DFT results

SrNbNO2 (space group P4mm), As_N center, site fraction 1/8; RS-DDH; computed widest gap near the Fermi level: 2.487 eV; computed gap between filled and empty levels: 2.487 eV [lab value: undoped SrNbNO2 (alloy, I4/mcm): band gap 1.9 eV (optical absorption edge)]
ordered WS0.5Se1.5 (space group P3m1); optPBE-vdW; computed widest gap near the Fermi level: 0.733 eV; computed gap between filled and empty levels: 0.733 eV
kesterite-type Cu2ZnGeTe4, Pd_Cu center (site 2 of 2), site fraction 1/8; HSE; computed widest gap near the Fermi level: 0.274 eV; computed gap between filled and empty levels: 0.000 eV
Ba4SSe3 (space group Pmmm), Br substituting for S, 1 in 4; r²SCAN; computed widest gap near the Fermi level: 2.379 eV; computed gap between filled and empty levels: 0.000 eV
Pb3Zr2TiO9 (space group Cm); HSE; computed widest gap near the Fermi level: 3.785 eV; computed gap between filled and empty levels: 3.785 eV
GeSi2C3 (space group Cm), Sb_Si center (3-fold site), site fraction 1/12; r²SCAN; computed widest gap near the Fermi level: 0.595 eV; computed gap between filled and empty levels: 0.000 eV
α-TeO2 (space group P41212), Li substituting for Te, 25% Li; HSE; computed widest gap near the Fermi level: 1.528 eV; computed gap between filled and empty levels: 0.000 eV [lab value: undoped TeO2 (α, P41212): optical gap 3.75 eV]
Sr2CuO2Cl (space group R-3m); HISS; computed widest gap near the Fermi level: 4.777 eV; computed gap between filled and empty levels: 4.777 eV
InGa2AlSb4 (space group P-4m2); HSE; computed widest gap near the Fermi level: 0.777 eV; computed gap between filled and empty levels: 0.777 eV
rocksalt ZnO; HSE; computed widest gap near the Fermi level: 2.712 eV; computed gap between filled and empty levels: 2.712 eV [lab value: ZnO (hexagonal): band gap 3.3 eV (4 K, direct)]
spinel TiS2, Ge_Ti center, site fraction 1/16; B1WC (remark: doubtful); computed widest gap near the Fermi level: 0.421 eV; computed gap between filled and empty levels: 0.421 eV [lab value: undoped TiS2 (CdI2 type, P-3m1): band gap 0.3 eV (single crystal)]
NaPb2O6I (space group P21/c), S_O center (site 3 of 3), site fraction 1/24; HSE; computed widest gap near the Fermi level: 3.543 eV; computed gap between filled and empty levels: 3.543 eV
BaNiO2 (space group Cmcm), Ir_Ni center, 25% Ir-doped; r²SCAN; computed widest gap near the Fermi level: 0.291 eV; computed gap between filled and empty levels: 0.000 eV
RbInMo2O8 (space group P-3m1), F_O center (1-fold site), site fraction 1/24; HSE; computed widest gap near the Fermi level: 2.976 eV; computed gap between filled and empty levels: 2.601 eV; net spin moment of the cell: 1 μB
BaSrTiSe4 (space group P21/m), Nb_Ti center, site fraction 1/4; HSE; computed widest gap near the Fermi level: 1.405 eV; computed gap between filled and empty levels: 1.109 eV; net spin moment of the cell: 1 μB; largest spin moment on one atom: 0.634 μB
RhF3 (space group Fd-3m), Br substituting for F, 1 in 24; RS-DDH; computed widest gap near the Fermi level: 3.921 eV; computed gap between filled and empty levels: 3.921 eV
H4CoO2Br2 (space group C2/m), Kr_i (q = 0) center, 27 atoms per supercell; HSE (remark: doubtful); computed widest gap near the Fermi level: 3.631 eV
CaMnF6 (space group P312), Sr substituting for Ca, 1 in 6; HSE; computed widest gap near the Fermi level: 5.540 eV; computed gap between filled and empty levels: 5.540 eV; net spin moment of the cell: 18 μB; largest spin moment on one atom: 2.648 μB
TaTe4 (space group C2/c), Ir substituting for Ta, 1 in 6; B3PW91; computed widest gap near the Fermi level: 0.490 eV; computed gap between filled and empty levels: 0.490 eV [lab value: undoped TaTe4 (P4/mcc): band gap 0 eV (metallic, no gap)]
SrMg2H6 (space group P-31m), Au_Mg center, site fraction 1/6; HSE; computed widest gap near the Fermi level: 1.227 eV; computed gap between filled and empty levels: 0.949 eV; net spin moment of the cell: 1 μB; largest spin moment on one atom: 0.260 μB
CdGa2Se2Te2 (space group C2), Va_Te (q = 0) center, 35 atoms per supercell; HSE (remark: doubtful: the step to a band edge, which was taken from another method's bands, may not hold here); computed widest gap near the Fermi level: 1.844 eV; computed gap between filled and empty levels: 1.844 eV
La2OS2 (space group Ibam); rSCAN; computed widest gap near the Fermi level: 1.449 eV; computed gap between filled and empty levels: 1.449 eV
Sr2MgPoO6 (space group C2/m); CAM-B3LYP (remark: doubtful); computed widest gap near the Fermi level: 5.886 eV
zircon-type LuVO4 (space group I41/amd), S_O center, site fraction 1/24; r²SCAN; computed widest gap near the Fermi level: 2.505 eV; computed gap between filled and empty levels: 2.505 eV [lab value: undoped LuVO4 (I41/amd): band gap 3.79 eV (normal-incidence reflectance maximum)]
α-TeVO4, In_V center, site fraction 1/8; HSE; computed widest gap near the Fermi level: 2.653 eV; computed gap between filled and empty levels: 2.653 eV; net spin moment of the cell: 6 μB; largest spin moment on one atom: 0.809 μB
BaAu2O2 (space group Fddd), Sr_Ba center, site fraction 1/6; r²SCAN0; computed widest gap near the Fermi level: 3.526 eV; computed gap between filled and empty levels: 3.526 eV
Ca2Al2O5 (space group Ima2), Zr_Al center (4-fold site), site fraction 1/8; DD-r²SCANH; computed widest gap near the Fermi level: 3.239 eV; computed gap between filled and empty levels: 2.819 eV; net spin moment of the cell: 1 μB; largest spin moment on one atom: 0.403 μB
AgNCO (space group P21/m), Cl_O center, site fraction 1/8; DFT-LDA (remark: doubtful: the moment doesn't fit the electron count, so bands are partly filled on this k-mesh); computed widest gap near the Fermi level: 1.865 eV; computed gap between filled and empty levels: 0.000 eV
Al6P3As2Sb (space group Pm); HSE; computed widest gap near the Fermi level: 1.234 eV; computed gap between filled and empty levels: 1.234 eV
Pb4SnS5 (space group C2/m); HSE; computed widest gap near the Fermi level: 0.502 eV; computed gap between filled and empty levels: 0.502 eV [lab value: Pb0.8Sn0.2S (alloy, Pnma): band gap 1.22 eV (295 K, diffuse reflectance)]
Hg4SSe2Te (space group I-42m), Va_Se (q = 0) center, 32 atoms per supercell; HSE; computed widest gap near the Fermi level: 1.044 eV; computed gap between filled and empty levels: 1.044 eV
SnS2 (space group Fd-3m); DFT-LDA; computed widest gap near the Fermi level: 1.019 eV; computed gap between filled and empty levels: 1.019 eV [lab value: SnS2 (berndtite, P-3m1): band gap 2.1 eV]